DFT results

Task: estimate the GGA-PBEsol result for NiCu (No. 156) (8 GPa).
Answer: volume 10 Å³ per atom

Q: What does r²SCAN give for Sr2AgCd (No. 11)?
A: The density of states within about 0.2 eV of the Fermi level is 0.741 states/eV per atom, the shear modulus (Hill average) is 11.15 GPa, the Young's modulus (Hill average) is 29.41 GPa, the Poisson's ratio (Hill average) is 0.319, the longitudinal speed of sound in a polycrystal is 2.938 km/s and the transverse speed of sound in a polycrystal is 1.514 km/s.

Task: estimate the r²SCAN+rVV10 result for Ge2ZnO2Cl2 (No. 12).
Answer: hole mass (harmonic mean over directions) 1.688 m_e

Task: estimate the GGA-PBEsol result for Re4Fe2PtPd3 (No. 99) (lattice fixed to that of Re4Fe2PtNi3).
Answer: density of states within about 0.2 eV of the Fermi level 0.967 states/eV per atom, spin polarisation near the Fermi level 6.33 % and largest spin moment on one atom 1.458 μB

Q: What does r²SCAN give for Ir3Co4Rh (No. 99) (3 GPa)?
A: The density of states within about 0.2 eV of the Fermi level is 1.042 states/eV per atom, the spin polarisation near the Fermi level is -34.39 % and the largest spin moment on one atom is 2.019 μB.

Task: estimate the mTASK result for Mn2NiO8 (P-3) (spins parallel).
Answer: net moment 0.2 μB per atom

Q: What does HSE06 give for ZrTiO4 (No. 113) (under uniaxial strain of -1% in the [001] direction)?
A: The computed band gap is 3.9 eV.
Experiment gives unstrained ZrTiO4 (alloy, Pbcn) a band gap of 3.65 eV (diffuse reflectance at room temperature).

Q: What does PET-MAD-S 1.6 (machine-learned potential) give for Nb2Co3Al3 (P4mm)?
A: The volume is 14 Å³ per atom.

Task: estimate the rVV10 result for C28H14Cl2N4 (No. 2) (biaxial ε_∥ = +0.75%, (001) plane).
Answer: lowest optical phonon at the zone centre (negative if imaginary) 50.84 cm⁻¹

Task: estimate the Stillinger-Weber (force field) result for Cd4Zn4Se7Te (No. 25) (remark: without LO-TO splitting).
Answer: top optical phonon 312 cm⁻¹

Task: estimate the HSE06 result for alpha-NbO2 (No. 88) (biaxial ε_∥ = +0.5%, (001) plane).
Answer: lattice constant a 13.78 Å, lattice constant c 5.914 Å, density 5.911 g/cm³, mean distance to the nearest neighbour 1.951 Å, shortest distance from Nb to its first shell of neighbours 1.918 Å and longest distance from Nb to its first shell of neighbours 2.164 Å
Experiment gives unstrained NbO2 (I41/a) a density of 5.9 g/cm³ (single crystal, 293 K). Experiment gives unstrained NbO2 (tetragonal, I41/a) a = 4.837 Å (subcell; superstructure a is 2√2 times larger, X-ray and electron diffraction).

Q: What does SevenNet-l3i5 (machine-learned potential) give for Pb4CdSeTe4 (No. 139)?
A: The volume is 34 Å³ per atom.

Q: What does r²SCAN give for MnAl6Sn2 (No. 189)?
A: The volume is 18 Å³ per atom.

Task: estimate the GGA-PBEsol result for Li2PbSnS2Se2 (P2) (-1.5% biaxial strain in the (001) plane).
Answer: volume 23 Å³ per atom

Task: estimate the GGA-PBEsol result for YLuLa2O6 (No. 164).
Answer: lowest optical phonon at the zone centre (negative if imaginary) -43.94 cm⁻¹, onset of strong absorption (10 per μm) 4.302 eV, reflectance at 589 nm 15.36 %, refractive index at 589 nm 2.289, extinction coefficient at 589 nm 0.017 and refractive index at 193 nm 2.252

Task: estimate the PET-OMat-S (machine-learned potential) result for Os2Ni9As (No. 123).
Answer: lowest optical phonon at the zone centre (negative if imaginary) 74.92 cm⁻¹

Task: estimate the WC result for half-Heusler ZrNiSn.
Answer: shear modulus (Hill average) 79.42 GPa, Young's modulus (Hill average) 199.2 GPa, elastic constant C11 257.4 GPa, elastic constant C12 73.60 GPa and elastic constant C44 72.03 GPa
In experiments on ZrNiSn (F-43m), the shear modulus is 75.1 GPa (half-Heusler, isotropic polycrystal, printed as c44, RUS) and the Young's modulus is 187.7 GPa (half-Heusler, polycrystal, RUS).

Task: estimate the rev-vdW-DF2 result for Ge2S2TeSe (No. 26).
Answer: volume 23 Å³ per atom

Task: estimate the GGA-PBEsol result for AgCa2GaTe4 (No. 121).
Answer: hole mass (harmonic mean over directions) 1.540 m_e

Q: What does PET-OMat-S (machine-learned potential) give for AgCu8 (No. 162) (under uniaxial strain of +0.5% in the [1-100] direction)?
A: The energy relative to the unstrained cell is 0.097 meV/atom and the uniaxial stress, positive in tension is 0.505 GPa.

Q: What does GGA-PBEsol give for Hf5Cd3 (P4/mmm)?
A: The density of states within about 0.2 eV of the Fermi level is 0.723 states/eV per atom.

Q: What does SevenNet-0+D3(BJ) (machine-learned potential) give for Rb2LaYO4 (No. 10)?
A: The volume is 18 Å³ per atom.

Q: What does r²SCAN give for Lu4Co2NiZn (R-3m) (on the lattice of Sc4Co2NiZn)?
A: The elastic constant C33 is 251.9 GPa, the elastic constant C44 is 57.52 GPa, the Poisson's ratio (Hill average) is 0.330, the longitudinal speed of sound in a polycrystal is 4.414 km/s, the transverse speed of sound in a polycrystal is 2.222 km/s and the elastic Debye temperature is 295.1 K.

Task: estimate the r²SCAN result for RbKHgTe (No. 216).
Answer: mean electron mass 0.38 electron masses